Compound & Symmetry & System & experiment & Method & Remark & Result \\
\hline
CsRbAgAuCl6 & F-43m & - & - & MACE-MPA-0 (machine-learned potential) & without LO-TO splitting & maximum zone-center phonon frequency (no LO-TO splitting) 241 cm-1 \\
orthorhombic Ni5AuSn2 & Amm2 & - & - & PBEsol & - & E_form -0.16 eV atom⁻¹ \\
orthorhombic Ho3Mn2O7 & Cmcm & - & - & PBE+U & - & lattice parameter a 20.27 Å; b-axis length 5.532 Å; lattice parameter c 5.441 Å \\
trigonal NbSi3C4 & P3m1 & - & - & MACE-MPA-0 (machine-learned potential) & - & lowest zone-center optical phonon frequency (negative if imaginary) -48.20 cm-1 \\
Ni4InGaAl2 & Pmmm & - & - & PET-OMat-S (machine-learned potential) & - & lowest zone-center optical phonon frequency (negative if imaginary) 87.06 cm-1 \\
cubic aluminium antimonide & - & on the lattice of GaSb & unstrained AlSb (F-43m): highest zone-centre phonon = 319 cm⁻¹ (infrared reststrahlen reflectivity) & LDA & without LO-TO splitting & maximum zone-center phonon frequency (no LO-TO splitting) 329 cm-1 \\
cubic Cs2ScTlCl6 & Fm-3m & -0.8% biaxial strain in the (001) plane & - & PBEsol & - & orientationally averaged effective hole mass (harmonic average) 0.638 m₀; strain energy Es 0.914 meV per atom; avg. in-plane stress (+ = tension) -0.459 GPa \\
trigonal lanthanum yttrium sulfide (LaYS3) & P3m1 & +2.4% uniaxial strain along [0001] & - & PBE & - & strain averaged over the two transverse directions -0.731 % \\
monoclinic tin(IV) oxide (SnO2) & Cc & - & SnO2 (cassiterite, P42/mnm): density = 6.8 g/cm³ (natural mineral, specific gravity) & PBE & - & crystal density 3.622 g cm⁻³; average nearest-neighbour interatomic distance 1.955 Å; lattice parameter a 5.738 Å; b-axis length 10.07 Å; lattice parameter c 9.562 Å; lattice parameter β (conventional cell) 90.52 ° \\
tetragonal RbLiMgF4 & P4/mmm & - & - & r2SCAN & - & calculated band-gap energy 6.36 eV \\
tetragonal Sc2InGaN4 & P4/mmm & - & - & PBEsol & - & E_form -0.97 eV atom⁻¹ \\
monoclinic GeSi2 & Cm & - & - & PBE & - & average volume per atom 21.5 Å³/atom \\
triclinic Cs2LaV2O7 & P-1 & - & - & PBE+U & - & maximum site-projected spin moment 1.010 Bohr magnetons \\
3R-molybdenum(IV) sulfide & - & -1% biaxial strain in the (0001) plane & - & HSE06@PBE & - & calculated band-gap energy 1.28 eV \\
tetragonal Zr2TiMoN4 & I-4m2 & - & - & PBEsol & - & density of states within about 0.2 eV of the Fermi energy 0.544 states/eV per atom \\
tetragonal manganese dichloride (MnCl2) & P42/nmc & - & - & PBE+D3(BJ) & not the ground state & isotropic shear modulus μ (Hill approximation) 6.44 GPa; Young's modulus (Voigt–Reuss–Hill average) 17.21 GPa; elastic modulus C11 38.13 GPa; elastic modulus C12 10.35 GPa; elastic modulus C13 15.13 GPa; elastic modulus C33 15.92 GPa \\
cubic Li4Br3Cl & Pm-3m & +2.25% shear strain between [001] and [110] & - & HSE06@PBE & - & calculated band-gap energy 6.25 eV \\
MnBi2Te4 & - & two-dimensional structure & - & LDA & - & E_vac − E_CBM 4.49 eV \\
In5GaAl2N8 & Cm & - & - & LAK & - & electron effective mass m* 0.15 m₀ \\
monoclinic ZrGe3Si2N8 & C2 & +3% biaxial strain in the (001) plane, other dimensions held & - & PBEsol & - & average nearest-neighbour interatomic distance 1.809 Å; shortest Zr–neighbor distance in the first coordination shell 2.040 Å; maximum distance from Zr to its first-shell neighbors 2.065 Å \\
orthorhombic SiGeO4 & Pmn21 & - & - & PBE & - & average volume per atom 8.9 Å³/atom \\
In2Ga2SSe3 & - & two-dimensional structure, +0.75% biaxial strain in its plane & - & HSE06@PBE & doubtful & E_vac − E_CBM 3.96 eV \\
orthorhombic Ba3SrSn4O12 & Pmm2 & +1.2% uniaxial strain along [100] & - & MACE-MPA-0 (machine-learned potential) & - & strain energy Es 1.300 meV per atom; axial stress under uniaxial loading (tensile positive) 2.395 GPa \\
Li2Pb & Fd-3m & - & - & PBE & - & density of states within about 0.2 eV of the Fermi energy 0.450 states/eV per atom \\